crystal; space group; measured; functional; volume [Å³ per atom]
low-temperature covellite (CuS); -; volume 16.71 Å³/atom (8 K, diffraction); GGA-PBE; 17.2
PbSi3C3Sn; Pm; -; PET-OMAD-S (machine-learned potential); 15.3
AlIn; P4/mmm; -; PET-MAD-S 1.6 (machine-learned potential); 20.8
AuAsO3; C2/c; -; GGA-PBE; 21.6